| Compound | Space group | System | experiment | Functional | Remark | Result |
|---|---|---|---|---|---|---|
| NiFeMn | I4mm, no. 107 | - | NiFeMn (alloy, Fm-3m): shear modulus 76.1 GPa (293 K) | MEAM (force field) | - | shear modulus (Hill average) 53.98 GPa; Young's modulus (Hill average) 145.7 GPa; elastic constant C11 263.8 GPa; elastic constant C12 83.79 GPa; elastic constant C13 136.6 GPa; elastic constant C33 211.0 GPa |
| W2MoSe3Te3 | Cm, no. 8 | - | - | MS2 | doubtful: it includes the strain energy of another functional's geometry | energy of mixing from MoSeTe and WSeTe in the R3m structure -2.017 meV/atom |
| Janus SnSSe | P3m1 | sheet, 2 layers | - | PBEsol+D3(BJ) | - | calculated smallest direct gap 1.136 eV |
| Si4C2SnGe | I-4 | - | - | MACE-MPA-0 (machine-learned potential) | - | volume 16.1 Å³/atom |
| Si3Ge3N8 | C2, no. 5 | - | - | MACE-MPA-0 (machine-learned potential) | - | shear modulus (Hill average) 116.8 GPa; Young's modulus (Hill average) 295.6 GPa; highest zone-centre vibration of the computed cell 890.0 cm⁻¹; energy of mixing from Ge3N4 and Si3N4 in the I-43d structure 13.67 meV/atom |
| W2NbS6 | Cm, no. 8 | - | - | PET-OMat-S (machine-learned potential) | doubtful: it includes the strain energy of another functional's geometry | energy of formation -0.88 eV/atom |
| (11-20)-oriented Ga2CO surface | R3m, no. 160 | film thickness 9.9 Å | - | GGA-PBEsol | - | surface energy 1.25 J/m2 |
| (110)-oriented TiHfSi4 surface | F222, no. 22 | film thickness 4.2 Å | - | GGA-PBEsol | - | mean distance to the nearest neighbour 2.456 Å; distance between the film's outermost nuclei 3.034 Å; shortest distance between two atoms 2.390 Å |
| (11-20)-oriented wurtzite tin monocarbide surface | - | 8.9 Å slab, dangling bonds saturated with H | - | GGA-PBE | - | electron affinity 2.45 eV |
| Ni2GeSi | Pmc21, no. 26 | - | - | GGA-PBE | - | lowest optical phonon at the zone centre (negative if imaginary) 119.1 cm⁻¹ |
| Sn2Ge3Se2Te3 | Cm, no. 8 | - | - | GGA-PBE | doubtful: it includes the strain energy of another functional's geometry | energy of formation -0.19 eV/atom |
| GaScYN3 | P3m1, no. 156 | substitutional C on the N site (C_N) (next to 3 Ga and 3 Y), (0001)-oriented, in-plane biaxial strain of -3%, 1 of 12 sites doped | - | GGA-PBE | doubtful: the moment doesn't fit the electron count, so bands are partly filled on this k-mesh | net spin moment of the cell 0.789 μB; largest spin moment on one atom 0.234 μB |